With r2SCAN+rVV10, we obtain for Cs2Ce2HfS6 in #12 a cell volume per atom of 31.5 Å³/atom.

Calculations on Sr3Co2Ni4P6 in #71 with r²SCAN yield a cell volume per atom of 16.7 Å³/atom.

With r²SCAN, we obtain for ZrTi5Rh6 in #65 a cell volume per atom of 15.3 Å³/atom.

With r²SCAN, we obtain for TlSeO4 in R-3 a cell volume per atom of 16.0 Å³/atom.

With r2SCAN+rVV10, we obtain for La2AsICl in #156 a cell volume per atom of 32.9 Å³/atom.

With r²SCAN, we obtain for Sr2Ag3Al in #8 a cell volume per atom of 25.4 Å³/atom.

Calculations on CsCdSnCl5 in #15 with r2SCAN+rVV10 yield a cell volume per atom of 33.6 Å³/atom.

Calculations on NaSnBrCl2 in #11 with r2SCAN+rVV10 yield a cell volume per atom of 27.8 Å³/atom.

Calculations on HoPtGa in #62 with r²SCAN yield a cell volume per atom of 19.1 Å³/atom.

With r²SCAN, we obtain for LaRu2Al2B in #123 a cell volume per atom of 16.8 Å³/atom. Measurements on LaRu2Al2B (P4/mmm) find a volume of 16.73 Å³/atom (295 K, diffraction).

Calculations on Sc4CoRh2In in #166 with r²SCAN yield a cell volume per atom of 17.8 Å³/atom.

With r²SCAN, we obtain for AgCd3Hf3F20 in P63/m a cell volume per atom of 14.9 Å³/atom. Experimentally, it has a volume of 14.67 Å³/atom (diffraction).

With r2SCAN+rVV10, we obtain for K4TlBr5 in I4/m a cell volume per atom of 35.2 Å³/atom.

Calculations on Hf3Ru3GeAs2 in #189 with r²SCAN yield a cell volume per atom of 16.1 Å³/atom.

With r2SCAN+rVV10, we obtain for C11H8AuCl2N in #9 a cell volume per atom of 11.2 Å³/atom. When it is measured, the volume is 11.93 Å³/atom (293 K, diffraction).

With r2SCAN+rVV10, we obtain for KPdNpTe3 in #11 a cell volume per atom of 33.0 Å³/atom.

Calculations on C8H5BrO4 in #2 with r2SCAN+rVV10 yield a cell volume per atom of 10.6 Å³/atom. Experimentally, it has a volume of 11.15 Å³/atom (150 K, diffraction).

Calculations on AgMnTe2 in Ibam with r2SCAN+rVV10 yield a cell volume per atom of 27.5 Å³/atom.

With r²SCAN, we obtain for ZrCr3 in #166 a cell volume per atom of 16.3 Å³/atom.

Calculations on Sc3MgO in #47 with r²SCAN yield a cell volume per atom of 18.6 Å³/atom.

With r2SCAN+rVV10, we obtain for Rb3LaSc2Te6 in #12 a cell volume per atom of 35.9 Å³/atom.

With r²SCAN, we obtain for La2ONBr in #12 a cell volume per atom of 23.1 Å³/atom.

With r²SCAN, we obtain for Ni9SnGe2 in #123 a cell volume per atom of 11.5 Å³/atom.

With r2SCAN+U, we obtain for Sr3Ca5Mn5Ti3O24 in #1 a cell volume per atom of 10.9 Å³/atom.

With r²SCAN, we obtain for ScPd3Pt in #12 a cell volume per atom of 15.8 Å³/atom.

Calculations on Na5Co3F12 in #189 with r2SCAN+U yield a cell volume per atom of 11.9 Å³/atom.

With r2SCAN+U, we obtain for Ba2BiPuO6 in C2/m a cell volume per atom of 16.9 Å³/atom.

With r²SCAN, we obtain for Zr2VS4 in #12 a cell volume per atom of 19.1 Å³/atom.

With r²SCAN, we obtain for CaDyReH6 in F-43m a cell volume per atom of 10.2 Å³/atom.

Calculations on C10H8N2O2S2Sn in #2 with r2SCAN+rVV10 yield a cell volume per atom of 11.9 Å³/atom.

With r²SCAN, we obtain for RbPbRhF6 in #74 a cell volume per atom of 17.3 Å³/atom.

With r²SCAN, we obtain for BiB3S6 in #1 a cell volume per atom of 17.5 Å³/atom.